Relaxed structures from a DFT study of rutile GeO2 (P42/mnm) with Ce on 6.25% of the Ge sites (2.2×10²¹ cm⁻³); periodic array of neutral dopants, at the undoped r2SCAN lattice

They can include metastable forms, forms that only their symmetry keeps from distorting, and reference structures, such as a clean host or a free molecule. Many lattices were held, and may come from another functional.

A doped cell (CeGe15O32), relaxed in r2SCAN on the undoped crystal's lattice:
{"group": "Fmmm", "cell": {"a": 11.48, "b": 12.478, "c": 12.478}, "sites": [["Ce", "4a", 0, 0, 0], ["Ge", "4b", 0, 0, 0.5], ["Ge", "8c", 0, 0.25, 0.25], ["Ge", "8f", 0.25, 0.25, 0.25], ["Ge", "8g", 0.2425, 0, 0.5], ["Ge", "16n", 0.1273, 0, 0.252], ["Ge", "16o", 0.1261, 0.2421, 0.5], ["O", "8h", 0, 0.1455, 0.5], ["O", "8h", 0, 0.1705, 0], ["O", "16k", 0.25, 0.0993, 0.25], ["O", "16m", 0, 0.096, 0.2426], ["O", "16n", 0.1218, 0, 0.4019], ["O", "16n", 0.1466, 0, 0.1045], ["O", "16o", 0.2484, 0.1529, 0], ["O", "32p", 0.1248, 0.2465, 0.3471]]}

A doped cell (CeGe15O32), relaxed in r2SCAN on the undoped crystal's lattice:
{"group": "Fmm2", "cell": {"a": 11.48, "b": 12.478, "c": 12.478}, "sites": [["Ce", "4a", 0, 0, 0.015], ["Ge", "4a", 0, 0, 0.5034], ["Ge", "8b", 0.25, 0.25, 0.2498], ["Ge", "8c", 0, 0.2497, 0.7489], ["Ge", "8d", 0.1262, 0, 0.7507], ["Ge", "8d", 0.1286, 0, 0.2544], ["Ge", "8d", 0.2427, 0, 0.4988], ["Ge", "16e", 0.126, 0.2423, 0.4988], ["O", "8c", 0, 0.0954, 0.2399], ["O", "8c", 0, 0.0966, 0.7551], ["O", "8c", 0, 0.1457, 0.5004], ["O", "8c", 0, 0.1699, 0.9967], ["O", "8d", 0.1209, 0, 0.4027], ["O", "8d", 0.1226, 0, 0.5988], ["O", "8d", 0.1407, 0, 0.8991], ["O", "8d", 0.1523, 0, 0.1079], ["O", "16e", 0.1243, 0.2454, 0.3461], ["O", "16e", 0.1253, 0.2475, 0.652], ["O", "16e", 0.2485, 0.1529, 0.9987], ["O", "16e", 0.2488, 0.0993, 0.7536]]}
